Calculated properties

* β-copper iodide in P63mc: PW91 volume 29 Å³/atom; vs measured: volume 28.51 Å³/atom (diffraction)
* rhombohedral Ga3AlAsP3 in R3m: r2SCAN+D3(BJ) volume 21 Å³/atom